Calculated properties

At the SevenNet-0 (machine-learned potential) level, trigonal LaMn2O6 (P-31m, #162) shows a volume of 12.6 Å³/atom.
According to DFT-PBEsol, cubic CaScZnGa (F-43m, #216) has an elastic constant C44 of 53.30 GPa, a Drude plasma energy (mean over directions) of 3.827 eV, a resistivity times mean free path, ρλ (mean over directions) of 17.56 10⁻¹⁶ Ω m², a Poisson's ratio (Hill average) of 0.237, a longitudinal speed of sound in a polycrystal of 4.961 km/s and a transverse speed of sound in a polycrystal of 2.912 km/s.
At the vdW-DF-cx level, trigonal Co2GaGe2 (P-3m1, #164) shows a density of states within about 0.2 eV of the Fermi level of 0.331 states/eV per atom.
According to DFT-r2SCAN, tetragonal Nb2MoAl (P42/mmc, #131) (in the V2MoAl lattice) has a calculated band gap of 0.00 eV.
According to PET-OMAD-S (machine-learned potential), cubic Ca3ZnO4 (Pm-3m, #221) has an elastic Debye temperature of 609.8 K.
At the vdW-DF-cx level, CsBrCl2 (R-3m) shows a lowest optical phonon at the zone centre (negative if imaginary) of 61.02 cm⁻¹.
At the DFT-r2SCAN level, orthorhombic indium arsenate (Cmmm, #65) shows a highest zone-centre vibration of the computed cell of 800.0 cm⁻¹.
According to DFT-PBEsol, orthorhombic ordered Sc0.625Ga0.375N (Immm, #71) (remark: doubtful) has a mean electronic relative permittivity of 10.83 and a long-wavelength refractive index (mean over directions) of 3.291.
According to DFT-HSE06, trigonal ScGaAlN3 (P3m1, #156) (+0.5% uniaxial strain parallel to [1-100]) has a calculated smallest direct gap of 3.247 eV.
According to DFT-r2SCAN, YSe2 (P4/nmm) has a density of states within about 0.4 eV of the Fermi level of 0.141 states/eV per atom.
According to PET-OMAD-S (machine-learned potential), hexagonal BaCuSb (P-6m2, #187) has an energy of formation of -0.67 eV/atom.
At the DFT-PBEsol level, rhombohedral ordered CdS0.2Te0.8 (R3m, #160) (-1.6% uniaxial strain parallel to [1-100]) shows a calculated band gap of 0.19 eV.
At the MACE-MPA-0 (machine-learned potential) level, orthorhombic SrCu2O3 (Pmmn, #59) shows a volume of 13.7 Å³/atom.
At the r²SCAN+D3(BJ) level, 2H-SnS2 (P-3m1) (-2% uniaxial strain along [1-100]) shows a volume of 22.8 Å³/atom.
According to DFT-HSE06, orthorhombic MgCu2SiS2Se2 (Fmm2, #42) has a bulk modulus of 67 GPa.
According to DFT-PBEsol, monoclinic CoPt2Ni (C2/m, #12) has a volume of 12.9 Å³/atom.
According to SevenNet-0 (machine-learned potential), SrSnH6 (Fm-3m) has a volume of 18.1 Å³/atom.
At the TM level, monoclinic ordered Mg0.75Cd0.25O (C2/m, #12) (in the Mg3ZnO4 lattice) shows a calculated smallest direct gap of 3.354 eV.
According to mBEEF, rhombohedral PbGeSi3 (R3m, #160) (remark: doubtful: it includes the strain energy of another functional's geometry) has an energy of formation of 0.26 eV/atom.
At the DFT-HSE06 level, tetragonal Ba4PbTe5 (I4/mmm, #139) shows a calculated smallest direct gap of 1.968 eV.
At the GW (G0W0@r²SCAN) level, monoclinic Ag2HgCl2Br2 (C2, #5) (shear strain of +1.12% between the [001] and [010] directions) shows a calculated band gap of 2.95 eV.
At the DFT-HSE06 level, tetragonal Ba4AuZn (P4/mmm, #123) shows a bulk modulus of 16 GPa.
According to PET-OMat-S (machine-learned potential), cubic Dy2CuAu (Fm-3m, #225) has an energy of formation of -0.56 eV/atom.
At the PET-MAD-S 1.6 (machine-learned potential) level, 3C-aluminum nitride shows a volume of 10.4 Å³/atom. Experiment gives AlN (P63mc) a volume of 10.43 Å³/atom (diffraction).